At the PBE+D3(BJ) level, HfPtSSe3 (space group P3m1) shows a cell volume per atom of 22.0 Å³/atom. Measurements on BaTiO3 (Pm-3m) find a bulk modulus of 200 GPa (cubic perovskite). At the PET-OMAD-S (machine-learned potential) level, cubic BaTiO3 (space group Pm-3m) shows a compression modulus of 171 GPa. According to DFT-r2SCAN, PbAl7 (space group P4/mmm, #123) has a calculated electronic band gap of 0.00 eV. At the DFT-HSE06 level, In2PAs (space group I-42d, #122) (under uniaxial strain of +1% in the [001] direction) shows a calculated lowest direct band-gap energy E_dir of 0.623 eV. According to DFT-PBEsol, AuZn3 (space group Pm-3m, #221) has a near-Fermi-level density of states (DOS, window half-width ≈ 0.2 eV) of 0.246 states/eV per atom, a Hill-averaged shear modulus GH of 24.30 GPa, a Young's modulus (Voigt–Reuss–Hill average) of 68.23 GPa, a C11 of 149.9 GPa, a C12 of 102.7 GPa and a C44 of 24.80 GPa. At the DFT-PBE level, TiVO4 (space group P2, #3) shows a net spin moment of 0.17 μ_B/atom. At the DFT-PBEsol level, NaMgVO4 (space group Cmcm, #63) shows a cell volume per atom of 11.9 Å³/atom. According to PET-MAD-S 1.6 (machine-learned potential), Zn3PSb (space group Pmm2) has a cell volume per atom of 21.0 Å³/atom. According to DFT (LDA), SiGe (space group P-6m2, #187) (-1.5% equibiaxial strain in (10-10), other strain components zero) has a lowest optical-branch frequency at the BZ center (negative for an imaginary mode) of 65.36 cm^-1. At the DFT-PBEsol level, Ir2PtCuAl8 (space group C222, #21) shows a calculated electronic band gap of 0.00 eV. When unstrained Cu2ZnSnSe4 (I-42m) is measured, the volume is 22.93 Å³/atom (diffraction). At the DFT (LDA) level, stannite copper zinc tin selenide ((001) plane strained biaxially by +1.6%) shows a cell volume per atom of 22.3 Å³/atom. According to DFT-r2SCAN, Sn3Ge4Si3 (space group Cm, #8) ((001) plane strained biaxially by -3%) has a longest center-to-vertex distance in the Sn coordination polyhedron of 2.767 Å and a strain component in the direction normal to (001) of 2.129 %. According to DFT-r2SCAN, GeSi7C8 (space group P3m1) has an aggregate shear-wave velocity VS of 7.385 km s⁻¹ and an elastic Debye temperature θD of 1103 K. As measured, MgSiO3 (enstatite, Pbca) has a band gap of 8.8 eV (300 K, normal-incidence specular reflectance). According to PBE0@PBE, MgSiO3 (space group R32) has a calculated electronic band gap of 7.84 eV. At the DFT-r2SCAN level, TaVC2 (space group P4/mmm, #123) (fixed TaNbC2 cell) shows a C13 of 102.8 GPa, a C33 of 424.4 GPa and a C44 of 170.3 GPa. According to PET-MAD-S 1.6 (machine-learned potential), GaAlAs2 (space group P3m1, #156) (fixed GaAlP2 cell) has a compression modulus of 113 GPa.